compound & space group & measured & method & remark & result \\
\hline
Pb$_{15}$FeS$_{48}$ & Cm & - & r²SCAN+rVV10 & the magnetic order is undecided & max. atomic moment 3.36 Bohr magnetons; saturation magnetization 0.03 T; E(lowest non-FM order) − E(FM) -1 meV per magnetic atom \\
beta-Ni2As2O7 & C2/m & - & r²SCAN+U & - & max. atomic moment 1.73 Bohr magnetons; saturation magnetization 0.00 T; E(lowest non-FM order) − E(FM) -13 meV per magnetic atom \\
Sc$_{12}$Co$_6$Te & Im$\bar{3}$ & - & r2SCAN meta-GGA & - & max. atomic moment 0.55 Bohr magnetons; saturation magnetization 0.03 T; absolute DOS spin polarization at E$_F$ 42 %; E(lowest non-FM order) − E(FM) 6 meV per magnetic atom \\
Mn$_3$Sn & Pm$\bar{3}$m & Mn3Sn (hexagonal, AB-stacked breathing kagome, P63/mmc): ordered moment 3 μB (for Mn, neutron diffraction) & r2SCAN meta-GGA & - & max. atomic moment 4.07 Bohr magnetons; saturation magnetization 0.73 T; absolute DOS spin polarization at E$_F$ 21 %; E(lowest non-FM order) − E(FM) -108 meV per magnetic atom \\
Ag2CrO2 & P-3m1 & - & r2SCAN meta-GGA & - & max. atomic moment 2.30 Bohr magnetons; saturation magnetization 0.49 T; absolute DOS spin polarization at E$_F$ 84 %; E(lowest non-FM order) − E(FM) 6 meV per magnetic atom \\
SmMn6Sn6 & P6/mmm & SmMn6Sn6 (Immm): saturation moment per atom 1 μB (2 K, magnetization isotherms) & r2SCAN meta-GGA & 4f moments left out; the magnetic order is undecided & max. atomic moment 3.79 Bohr magnetons; saturation magnetization 0.95 T; absolute DOS spin polarization at E$_F$ 25 %; E(lowest non-FM order) − E(FM) 2 meV per magnetic atom \\
Ba$_9$Ca$_{17}$CrO$_{27}$ & Cm & - & r²SCAN0 & the magnetic order is undecided & max. atomic moment 3.28 Bohr magnetons; saturation magnetization 0.05 T \\
Ca$_8$Mg$_8$GeO$_4$(AsO$_4$)$_7$F$_8$ & C2 & - & r²SCANh & the magnetic order is undecided & max. atomic moment 0.42 Bohr magnetons; saturation magnetization 0.02 T \\
Hf$_2$Mn$_3$Ir & P6$_3$/mmc & - & r2SCAN meta-GGA & the magnetic order is undecided & max. atomic moment 3.12 Bohr magnetons; saturation magnetization 0.00 T; absolute DOS spin polarization at E$_F$ 0.00 %; E(lowest non-FM order) − E(FM) -46 meV per magnetic atom \\
La2GaTe & Cmcm & - & r2SCAN meta-GGA & - & max. atomic moment 0.11 Bohr magnetons; saturation magnetization 0.00 T; absolute DOS spin polarization at E$_F$ 0.00 %; E(lowest non-FM order) − E(FM) -6 meV per magnetic atom \\
nickel(II) tungstate (NiWO$_4$) & P2$_1$/c & NiWO4 (P2/c): ordered moment 2.25 μB (single crystal, for Ni, single-crystal neutron diffraction) & r²SCAN+U+rVV10 & - & max. atomic moment 1.69 Bohr magnetons; saturation magnetization 0.00 T; E(lowest non-FM order) − E(FM) -5 meV per magnetic atom \\
Ni$_2$Ir$_{13}$ & P$\bar{1}$ & - & r2SCAN meta-GGA & the magnetic order is undecided & max. atomic moment 0.55 Bohr magnetons; saturation magnetization 0.10 T; absolute DOS spin polarization at E$_F$ 5 %; E(lowest non-FM order) − E(FM) 2 meV per magnetic atom \\